{"compound": "Al₂Ga₂SiO₈", "space_group": "C2/m, No. 12", "system": "-0.8% uniaxial strain along [100]", "method": "LDA", "electron effective mass [m_0]": 0.38}
{"compound": "CoSi", "space_group": "Fm3̄m, No. 225", "method": "LDA", "remark": "doubtful: it includes the strain energy of another functional's geometry", "energy per atom referenced to the P213 structure [meV atom⁻¹]": 762.9}
{"compound": "SnSiGeO₆", "space_group": "P2, No. 3", "method": "LDA", "remark": "doubtful", "m_h* (harmonic average over directions) [m_0]": 2.559}
{"compound": "Y₂SbTe₂S", "space_group": "P3̄m1, No. 164", "method": "SCAN", "remark": "doubtful: it includes the strain energy of another functional's geometry", "heat of formation [eV/atom]": -1.16}
{"compound": "VSe", "space_group": "Cmcm, No. 63", "method": "PBEsol", "lattice parameter a [Å]": 3.781, "lattice constant b [Å]": 5.963, "lattice parameter c [Å]": 5.935, "density ρ [g/cc]": 6.448, "mean NN distance [Å]": 2.552, "shortest center-to-vertex distance in the V coordination polyhedron [Å]": 2.552}
{"compound": "NbP", "space_group": "I4₁md, No. 109", "system": "+3% biaxial strain in the (110) plane, other dimensions held", "method": "PBEsol", "E(ε) − E(0) [meV atom⁻¹]": 40.34, "average in-plane normal stress (+ tensile, − compressive) [GPa]": 12.79}
{"compound": "ZrPtS₂Se₂", "system": "ultrathin sheet, +3% uniaxial strain along a shortest lattice vector", "method": "PBEsol", "m_h* (harmonic average over directions) [m_0]": 0.621, "E(ε) − E(0) [meV atom⁻¹]": 7.566, "uniaxial stress as force per unit width (positive for tension) [N/m]": 2.241}
{"compound": "WMo₃S₈", "space_group": "Pmm2, No. 25", "system": "+5.4% shear strain between [100] and [010]", "method": "PBE+D3(BJ)", "wavenumber of the lowest-lying optical phonon at the Brillouin zone centre (negative if imaginary) [cm^-1]": 25.57, "⟨ε_∞⟩": 12.52, "n_∞ (orientational average)": 3.538}
{"compound": "Hg₂H", "space_group": "P3̄m1, No. 164", "system": "on the lattice of Ag2H", "method": "LDA", "electronic density of states near the Fermi level (within about 0.2 eV) [states/eV per atom]": 0.278, "mean carrier speed at the Fermi energy [10⁵ m/s]": 12.03}
{"compound": "alpha-LiH2N", "space_group": "I-4", "method": "PBEsol", "atomic volume [Å³/atom]": 7.6, "measured": "volume = 8.15 Å³/atom (diffraction)"}
{"compound": "wurtzite AlSb", "method": "PET-MAD-S 1.6 (machine-learned potential)", "ΔE relative to the ZB phase [meV atom⁻¹]": 6.08}
{"compound": "MoWN2", "space_group": "Pmm2", "method": "PET-OMat-S (machine-learned potential)", "B_0 [GPa]": 353}
{"compound": "AgGaSeS", "space_group": "I212121", "system": "-3% biaxial strain in the (001) plane", "method": "LDA", "atomic volume [Å³/atom]": 21.6}
{"compound": "ZrSiC₂", "space_group": "P6₃mc, No. 186", "method": "optB88-vdW", "m_h* (harmonic average over directions) [m_0]": 0.659}
{"compound": "Al₄P₃As", "space_group": "P4̄m2, No. 115", "system": "+2.25% biaxial strain in the (001) plane", "method": "HSE06@PBE", "computed smallest valence-to-conduction band gap at the same k-point [eV]": 2.026}
{"compound": "Bi2O2Te", "space_group": "I4/mmm", "method": "SevenNet-l3i5 (machine-learned potential)", "heat of formation [eV/atom]": -0.91}